{"formula": "HfSSe", "case": "2D sheet", "xc": "HSE06@PBE", "ionization energy [eV]": 6.08}
{"formula": "Sc₃InAlN₅", "sg": "R3m", "case": "biaxially strained by +3% in the (0001) plane", "xc": "PET-OMat-S+D3(BJ) (machine-learned potential)", "energy relative to the unstrained cell [meV/atom]": 26.93, "mean in-plane stress, positive in tension [GPa]": 12.61}
{"formula": "half-Heusler MnNiSb", "sg": "F4̄3m", "xc": "GGA-PBE", "lowest optical phonon at the zone centre (negative if imaginary) [cm⁻¹]": 174.8}
{"formula": "WMoO6", "case": "sheet, -1.5% biaxial strain in its plane", "xc": "revTPSS", "remark": "doubtful", "electron affinity [eV]": 7.14}
{"formula": "ordered HgTe₀.₅S₀.₅", "sg": "Ima2", "xc": "GGA-PBEsol", "lattice constant a [Å]": 7.290, "lattice constant b [Å]": 7.311, "lattice constant c [Å]": 7.359, "density [g/cm³]": 9.498, "mean distance to the nearest neighbour [Å]": 2.703}
{"formula": "NaLiMo₂O₄", "sg": "C2/m", "case": "biaxially strained by +1.6% in the (100) plane", "xc": "GGA-PBE", "density of states within about 0.2 eV of the Fermi level [states/eV per atom]": 0.120}
{"formula": "Ti2SiGe", "sg": "Pmmm", "case": "+1.5% biaxial strain in the (001) plane", "xc": "GGA-PBEsol", "lattice constant a [Å]": 3.685, "lattice constant b [Å]": 3.828, "lattice constant c [Å]": 4.262, "density [g/cm³]": 5.426, "mean distance to the nearest neighbour [Å]": 2.657, "shortest distance from Si to its first shell of neighbours [Å]": 2.657}
{"formula": "wurtzite AlSb", "sg": "P63mc", "xc": "GGA-PBE", "lattice constant a [Å]": 4.386, "lattice constant c [Å]": 7.218, "density [g/cm³]": 4.107, "mean distance to the nearest neighbour [Å]": 2.690, "experimental value": "AlSb (cubic, F-43m): density 4.26 g/cm³ (298 K)"}
{"formula": "SrMnS3", "sg": "P63mc", "xc": "MACE-MPA-0 (machine-learned potential)", "remark": "without LO-TO splitting", "highest zone-center phonon frequency [cm-1]": 316}
{"formula": "CrTiCN", "sg": "R3m", "xc": "GGA-PBE", "Drude plasma energy (along c) [eV]": 5.282, "resistivity times mean free path, ρλ (mean over directions) [10⁻¹⁶ Ω m²]": 9.014, "resistivity times mean free path, ρλ (in the basal plane) [10⁻¹⁶ Ω m²]": 10.52, "resistivity times mean free path, ρλ (along c) [10⁻¹⁶ Ω m²]": 7.006}
{"formula": "zinc-blende gallium bismide", "sg": "F4̄3m", "xc": "PBEsol+D3", "Poisson's ratio (Hill average)": 0.294, "longitudinal speed of sound in a polycrystal [km/s]": 3.179, "transverse speed of sound in a polycrystal [km/s]": 1.718, "elastic Debye temperature [K]": 181.6}
{"formula": "bcc elemental iron", "xc": "GGA-PBE", "elastic constant C12 [GPa]": 151.5, "elastic constant C44 [GPa]": 111.4, "largest spin moment on one atom [μB]": 2.207, "Poisson's ratio (Hill average)": 0.301, "longitudinal speed of sound in a polycrystal [km/s]": 6.197, "transverse speed of sound in a polycrystal [km/s]": 3.304, "experimental value": "C12 138.1 GPa (extrapolated to 0 K, ultrasonic), C44 114 GPa (single crystal, 300 K), ordered moment 2.2 μB (for Fe, neutron scattering), Poisson's ratio 0.29 (polycrystal, 295 K), longitudinal speed of sound 6 km/s (298 K, isotropic average from elastic moduli), transverse speed of sound 3.25 km/s (298 K, isotropic average from elastic moduli)"}
{"formula": "LaBi2", "sg": "Cmce", "case": "+1% biaxial strain in the (010) plane", "xc": "PET-OMat-S (machine-learned potential)", "energy relative to the unstrained cell [meV/atom]": 2.169, "mean in-plane stress, positive in tension [GPa]": 1.005}
{"formula": "FeCo₂MnNi₄", "sg": "P4̄m2", "xc": "RPBE", "volume [Å³/atom]": 11.6}
{"formula": "Zr₂N₂ClBr", "case": "2D sheet", "xc": "LDA", "formation energy [eV/atom]": -2.30}
{"formula": "ScSi₂TaO₈", "sg": "I4̄", "xc": "GGA-PBE", "hole mass (harmonic mean over directions) [m_e]": 1.504}